First-principles data

- orthorhombic AgIrW2 (Pmmm): DFT (r2SCAN) volume per atom 15.4 Å³ per atom
- orthorhombic CrReB2 (Amm2): PET-OMat-S (machine-learned potential) volume per atom 9.3 Å³ per atom
- tetragonal Au2RbCsH6 (I-4m2): optPBE-vdW volume per atom 18.1 Å³ per atom
- cubic RuBa2H6 (Fm-3m): optB88-vdW volume per atom 14.3 Å³ per atom
- orthorhombic SnSrO3 (Cmcm), +1.6% uniaxial deformation along [100]: DFT (PBEsol) volume per atom 13.3 Å³ per atom [observed: unstrained SnSrO3 (Pnma): volume 13.07 Å³/atom (diffraction)]
- thortveitite-type Sc2Ge2O7, ε_biax = -1.5% in the (100) plane: rigid-ion Morse (force field) volume per atom 12.4 Å³ per atom
- trigonal GePb10C (P3m1): rVV10 volume per atom 38.4 Å³ per atom
- InS (Fmm2): rVV10 volume per atom 27.6 Å³ per atom [observed: InS (Pnnm): volume 23.29 Å³/atom (diffraction)]
- tetragonal SrCsH2F (P4/mmm), at 1 gigapascals: DFT (r2SCAN) volume per atom 21.6 Å³ per atom
- rhombohedral Al7NAs6 (R3): DFT (PBEsol) volume per atom 20.4 Å³ per atom
- rhombohedral Gd2B (R-3m): PBEsol+U volume per atom 24.6 Å³ per atom
- tetragonal CuSr2 (I4/mcm): DFT (r2SCAN) volume per atom 35.5 Å³ per atom
- orthorhombic Ba4AsBr5 (Immm): DFT (r2SCAN) volume per atom 40.7 Å³ per atom
- rock-salt SrSe (Fm-3m), -1.2% biaxial strain in the (001) plane: r2SCAN+D3(BJ) volume per atom 29.7 Å³ per atom [observed: unstrained SrSe (Fm-3m): volume 30.23 Å³/atom (diffraction)]
- trigonal GeSi10C (P3m1): DFT (PBEsol) volume per atom 18.6 Å³ per atom
- L12 InPt3 (Pm-3m), ε_biax = +0.8% in the (111) plane: HISS volume per atom 16.0 Å³ per atom [observed: unstrained InPt3 (Pm-3m): volume 15.86 Å³/atom (diffraction)]
- tetragonal AlZnLa (P4/nmm): DFT (PBEsol) volume per atom 22.4 Å³ per atom
- hexagonal RaS (P6_3/mmc): r2SCAN+D4 volume per atom 35.2 Å³ per atom
- tetragonal Ag2PdSc3 (P4/mmm): DFT (r2SCAN) volume per atom 19.2 Å³ per atom
- orthorhombic GaBPSb (I2_12_12_1): hybrid DFT (HSE06) volume per atom 18.8 Å³ per atom
- tetragonal InLuN2 (I4_1/amd): DFT (LDA) volume per atom 12.5 Å³ per atom
- Ga5B3P8 (R3m): DFT (PBEsol) volume per atom 16.8 Å³ per atom
- triclinic SnGe2Si2C (P1): DFT (PBEsol) volume per atom 19.0 Å³ per atom
- orthorhombic ZrHf3CN3 (Pmmm): HSEsol volume per atom 11.6 Å³ per atom
- CsRbCaCl4 (I4mm), +1.2% biaxial strain in the (001) plane: AM05 volume per atom 35.6 Å³ per atom
- orthorhombic Pd2Nb (Cmcm): DFT (PBEsol) volume per atom 15.3 Å³ per atom
- MgTi5 (P-6m2), at 15 GPa: MS-PBEl volume per atom 16.0 Å³ per atom
- rhombohedral In2YCsBr6 (R3): DFT (PBEsol) volume per atom 39.4 Å³ per atom
- monoclinic LuYSi2O7 (C2): mBEEF volume per atom 12.9 Å³ per atom
- tetragonal ZnRuNbHf (I4/mmm): hybrid DFT (HSE06) volume per atom 16.6 Å³ per atom
- trigonal Nb2FeCa3O9 (P-3m1): MACE-MPA-0 (machine-learned potential) volume per atom 12.9 Å³ per atom
- Ga5N2As3 (R3m): DFT (PBEsol) volume per atom 17.9 Å³ per atom